First-principles data

PdNi3Si8 [Cmmm] by PET-OMat-S (machine-learned potential) → average volume per atom 14.1 Å³/atom
VNbC2 [P4/mmm] by GGA-PBE → lowest optical phonon frequency at Γ (imaginary shown as negative) 217.3 1/cm
3C-SiC [F-43m], +2.4% uniaxial strain along [001] by RPBE → average volume per atom 10.8 Å³/atom [measured: unstrained SiC (F-43m): volume = 10.35 Å³/atom (diffraction)]
TiVCSn [P3m1], in the GaVCSn lattice by GGA-PBEsol → calculated VBM–CBM gap 0.00 eV
LaCoZn [Pnma] by GGA-PBE → E_form -0.20 eV atom⁻¹
TlAlO2 [Fd-3m] by GGA-PBE → average volume per atom 16.6 Å³/atom [measured: TlAlO2 (R-3m): volume = 14.90 Å³/atom (diffraction)]
KSrCO3F [P-6m2], +1% (0001) biaxial strain by GGA-PBE → cell parameter a 5.380 Å, unit-cell edge length c 4.749 Å, D_calc 2.869 g/cc, average nearest-neighbor distance ⟨d_NN⟩ 1.849 Å, shortest center-to-vertex distance in the Sr coordination polyhedron 2.374 Å, longest Sr–neighbour distance in the first coordination sphere 2.702 Å [measured: unstrained KSrCO3F (P-6m2): a = 5.26, c = 4.696 Å]
MgZn6O7 [Cm] by RPBE → harmonic average of the effective mass of holes over crystal directions 0.585 m₀
TiGeO4 [Pnc2], in the SnGeO4 lattice by GGA-PBE (remark: doubtful) → harmonic average of the effective mass of holes over crystal directions 2.078 m₀
SnSi5Ge6 [Cm] by MACE-MPA-0 (machine-learned potential) → E_form 0.05 eV atom⁻¹
ordered W0.5Mo0.5S2, 2D form, in-plane ε_xx = ε_yy = +2% by r²SCAN → strain energy 12.26 meV/atom, avg. in-plane σ_2D (tension > 0) 3.397 N/m
ZnFeNiO4 [Imma] by CHGNet 0.3.0 (machine-learned potential) → bulk elastic modulus 97 GPa
ordered Ba0.5Sr0.5Hf0.5Ti0.5O3 [F-43m] by MACE-MPA-0 (machine-learned potential) → bulk elastic modulus 166 GPa
PbGeSi14 [P-42m], +1.6% uniaxial strain parallel to [001] by GGA-PBE (remark: doubtful: the gap is so narrow that the bands may be crossed or inverted) → calculated VBM–CBM gap 0.04 eV
B2 ScRu [Pm-3m], -1.5% (001) biaxial strain by GGA-PBE → average volume per atom 16.3 Å³/atom [measured: unstrained ScRu (Pm-3m): volume = 16.43 Å³/atom (diffraction)]
ordered Cd0.25Zn0.75Te [Pm] by Stillinger-Weber (force field) → average volume per atom 29.7 Å³/atom
Sc2AgTiN4 [P-6m2], -0.5% (0001) biaxial strain by revPBE → calculated VBM–CBM gap 0.00 eV
GaPt7 [Fm-3m] by MACE-MPA-0 (machine-learned potential) → lowest optical phonon frequency at Γ (imaginary shown as negative) 33.09 1/cm
Nb3TiSe8 [C2/m] by SevenNet-l3i5 (machine-learned potential) → lowest optical phonon frequency at Γ (imaginary shown as negative) -31.55 1/cm
PdCoAl4 [R-3m], 10 GPa by LAK → calculated VBM–CBM gap 0.00 eV
InP, -1.5% (001) biaxial strain by GW (G0W0@PBE) → calculated direct band gap 0.963 eV [measured: unstrained InP (F-43m): band gap = 1.35 eV (300 K)]
SrSnCO [P3m1] by LDA (remark: doubtful: it includes the strain energy of another functional's geometry) → E_form -0.86 eV atom⁻¹
Fe2Pt3Ni3 [Pmm2], +1.6% (001) biaxial strain by GGA-PBE → average DOS within approximately ±0.2 eV of the Fermi level 0.824 states/eV per atom, spin polarisation near the Fermi level -55.67 %, largest local spin magnetic moment μ_spin 3.059 μ_B, strain energy 6.379 meV/atom, average in-plane stress (σ_xx + σ_yy)/2 (tensile > 0) 4.958 GPa
NbVP2 [Imm2] by GGA-PBEsol → average Fermi velocity 2.557 10⁵ m/s
ZrMoN2 [P-3m1], +3% (11-20) biaxial strain by r2SCAN+rVV10 → average DOS within approximately ±0.2 eV of the Fermi level 0.292 states/eV per atom
ordered ZnS0.6Se0.2Te0.2 [Imm2] by AM05 (remark: doubtful: it includes the strain energy of another functional's geometry) → E_form -0.63 eV atom⁻¹
ZnCd2Hg3S3Te3 [Cm], +0.5% biaxial strain in the (001) plane by PBE0 → calculated VBM–CBM gap 0.82 eV
hexagonal CdS, starting prototype: wurtzite by Stillinger-Weber (force field) → total-energy difference E − E_P63mc -0.01 meV/atom
CaAl2ZrO6 [R32], 4.5 GPa by HSE06@PBE → calculated VBM–CBM gap 5.74 eV
ordered BaZr0.5Ti0.5O3 [Fm-3m] by HSE → calculated direct band gap 3.758 eV
HfSi3C4 [P3m1], 1.5 GPa by GGA-PBEsol → calculated VBM–CBM gap 0.88 eV
ordered NiSi0.25Ge0.75 [Pm] by GGA-PBE → average DOS within approximately ±0.2 eV of the Fermi level 0.296 states/eV per atom